[SevenNet-0 (machine-learned potential)] RuTaSi [Ima2], +2% (001) biaxial strain: volume = 15.0 Å³/atom
[PBEsol] Nb2O5 [I4/mmm]: volume = 19.0 Å³/atom [measured: Nb2O5 (C2/c): volume = 11.91 Å³/atom (diffraction)]
[PBE] Ni3Cr3Ta6C2 [Imm2]: volume = 13.3 Å³/atom
[SevenNet-l3i5 (machine-learned potential)] Ge3Si2 [R3m], -1.5% (100) biaxial strain: volume = 21.9 Å³/atom
[PBEsol] GaAlIn2As4 [Pm], +1.5% uniaxial strain parallel to [100]: volume = 25.5 Å³/atom
[MACE-MPA-0 (machine-learned potential)] NiAs-type PtSn [P63/mmc]: volume = 20.9 Å³/atom [measured: volume = 19.81 Å³/atom (diffraction)]
[PET-OMat-S (machine-learned potential)] GeSiC [Imm2], -2% (001) biaxial strain: volume = 14.2 Å³/atom
[PBE] Na4SiGeO6 [Cm]: volume = 13.9 Å³/atom
[PBEsol] Ti3VO8 [C2/m], +3% uniaxial strain along [010]: volume = 10.2 Å³/atom
[PBEsol] Mg2GeSiN4 [Pc]: volume = 11.2 Å³/atom
[r²SCAN] Zr5C2N3 [R-3m], +3% (0001) biaxial strain: volume = 13.0 Å³/atom
[PBE] In2AsSb [P3m1]: volume = 33.0 Å³/atom